First-principles data

ordered Mg0.75Zn0.25O (#156), -0.75% biaxial strain in the (0001) plane
functional: PBE0
theoretical min. direct gap: 4.557 eV

AlGa5Sb5As (#156)
functional: MS0
theoretical min. direct gap: 0.246 eV

ordered Sn0.125Ge0.125Si0.75 (#111), +1.2% biaxial strain in the (001) plane
functional: DFT-HSE06
theoretical min. direct gap: 0.766 eV

LiCs2Sb (#216)
functional: DFT (LDA)
theoretical min. direct gap: 1.175 eV

SrSbBiO6 (#149), -3% uniaxial strain along [11-20]
functional: r2SCAN0
theoretical min. direct gap: 4.527 eV

Sn5PbTe6 (#12)
functional: DFT-HSE06
theoretical min. direct gap: 0.387 eV

beta-digallium triselenide, +4.5% biaxial strain in the (010) plane, other dimensions held
functional: DFT-r2SCAN
theoretical min. direct gap: 1.372 eV
observed: unstrained Ga2Se3 (β, Cc): band gap = 1.98 eV (300 K, electrical)

Ge3Se2Te (#15)
functional: PBEsol0
theoretical min. direct gap: 0.963 eV

Mg2GeO4 (magnesium orthogermanate) (#227), +3% uniaxial strain along [001]
functional: DFT-r2SCAN
theoretical min. direct gap: 4.008 eV
observed: Mg2GeO4 (spinel, Fd-3m): optical gap = 5.1 eV (film, spectroscopic ellipsometry)

AlGa5P4Sb2 (#25)
functional: DFT-HSE06
theoretical min. direct gap: 1.054 eV

Rb5ClI4 (Immm)
functional: RS-DDH
theoretical min. direct gap: 6.375 eV

Si2CN4 (#41), -2.4% uniaxial strain along [100]
functional: DFT-HSE06
theoretical min. direct gap: 5.825 eV
strain energy Es: 3.589 meV/atom
σ_uniaxial (tensile > 0): -3.594 GPa

HgPbSTe (#25)
functional: PBEsol+D3(BJ)
theoretical min. direct gap: 0.910 eV

Al3B2As5 (#44)
functional: TM
theoretical min. direct gap: 0.801 eV

ZnBaAsI (#166)
functional: r2SCAN0
theoretical min. direct gap: 1.847 eV

Mg2HfTiO6 (R3), +1.5% uniaxial strain along [0001], other dimensions held
functional: HISS
theoretical min. direct gap: 6.308 eV

PtKO6I (#149)
functional: DFT-HSE06
theoretical min. direct gap: 3.896 eV

Al3BP3As (#25), +0.5% biaxial strain in the (001) plane
functional: DFT-HSE06
theoretical min. direct gap: 1.497 eV

RbCdIrBr4Cl2 (C2), +1.2% biaxial strain in the (100) plane
functional: ωB97X
theoretical min. direct gap: 8.388 eV

H (hydrogen) (#194), at 4 GPa
functional: sX-LDA
theoretical min. direct gap: 7.927 eV
observed: H2 (solid, P63/mmc) at ambient pressure: optical gap = 11.1 eV (solid hydrogen, absorption edge, approximate)

TlLi2AsO4 (#121)
functional: DFT-PBEsol
theoretical min. direct gap: 2.804 eV

InGa2As3 (#156)
functional: DFT-HSE06
theoretical min. direct gap: 0.689 eV

PbO (lead monoxide) (#31), on the lattice of SnO
functional: DD-r2SCANH
theoretical min. direct gap: 3.004 eV
observed: unstrained PbO (P4/nmm): smallest direct gap = 2.84 eV (300 K, optical absorption)

CdTl2SiSe4 (I-42m)
functional: DFT-HSE06
theoretical min. direct gap: 1.415 eV